* Ag3SO4F (P-43m, No. 215): hybrid DFT (HSE06) V/N 14 Å³/atom
* Hf2GeN (P63/mmc), +1.2% biaxial strain in the (0001) plane: hybrid DFT (HSE06) V/N 15 Å³/atom
* WMoRuPt (Pmmm): DFT (r2SCAN) V/N 15 Å³/atom
* Pb2ZnSSe2 (Imm2, No. 44): AM05 V/N 27 Å³/atom
* LiH (R3m, No. 160), ε_biax = -4.5% in the (0001) plane: DFT (LDA) V/N 7 Å³/atom [experiment: unstrained LiH (Fm-3m): volume 8.16 Å³/atom (diffraction)]
* BaYCuSe3 (Cmcm, No. 63), ε_biax = -1% in the (001) plane: PET-MAD-S 1.6 (machine-learned potential) V/N 26 Å³/atom
* In2SSe2 (Imm2, No. 44): DFT (r2SCAN) V/N 29 Å³/atom
* GaPTe2 (R-3m, No. 166): AM05 V/N 24 Å³/atom
* Cu2HgTiSe2Te2 (Fmm2, No. 42): PET-OMAD-S (machine-learned potential) V/N 25 Å³/atom
* La3SnO (Pm-3m, No. 221): BEEF-vdW V/N 26 Å³/atom
* Sr2FeNbO6 (Fm-3m, No. 225): hybrid DFT (HSE06) (remark: not the ground state; doubtful: two programs disagree under PBEsol) V/N 12 Å³/atom
* KF (Fm-3m), -1.6% biaxial strain in the (111) plane: PET-OMAD-S (machine-learned potential) V/N 18 Å³/atom [experiment: unstrained KF (Fm-3m): volume 19.11 Å³/atom (diffraction)]
* Cd2BaP2 (I4/mmm, No. 139): vdW-DF-C09 V/N 24 Å³/atom
* cubic ZrO: hybrid DFT (HSE06) V/N 12 Å³/atom [experiment: volume 12.33 Å³/atom (diffraction)]
* fcc Rh: DFT (r2SCAN) V/N 14 Å³/atom [experiment: volume 13.75 Å³/atom (diffraction)]
* Ba2ZrNbO6 (Fm-3m, No. 225), P = 6 GPa: SevenNet-0 (machine-learned potential) V/N 14 Å³/atom
* AgInSeS (I2_12_12_1, No. 24): DFT (r2SCAN) V/N 26 Å³/atom
* Co4Ti3Fe (Im-3m): SevenNet-l3i5 (machine-learned potential) V/N 12 Å³/atom
* InSeO3F (P2_1/m, No. 11): DFT (r2SCAN) V/N 15 Å³/atom
* CsIO3 (Pmn2_1, No. 31): PET-OMat-S (machine-learned potential) V/N 22 Å³/atom [experiment: CsIO3 (R3m): volume 20.37 Å³/atom (296 K, diffraction)]
* L12 Pt3Sn (Pm-3m), +1% biaxial strain in the (111) plane: DFT (LDA) V/N 16 Å³/atom [experiment: unstrained Pt3Sn (Pm-3m): volume 16.00 Å³/atom (diffraction)]
* MgIn2O4 (P2_1/m, No. 11): DFT (r2SCAN) V/N 13 Å³/atom
* α-Sn, +1.6% axial strain in the [001] direction: PET-OMat-S (machine-learned potential) V/N 37 Å³/atom [experiment: unstrained Sn (Fd-3m): volume 34.19 Å³/atom (diffraction)]
* Ga2Al5As2Sb5 (R3m, No. 160), +2.4% axial strain in the [0001] direction: Hartree-Fock V/N 29 Å³/atom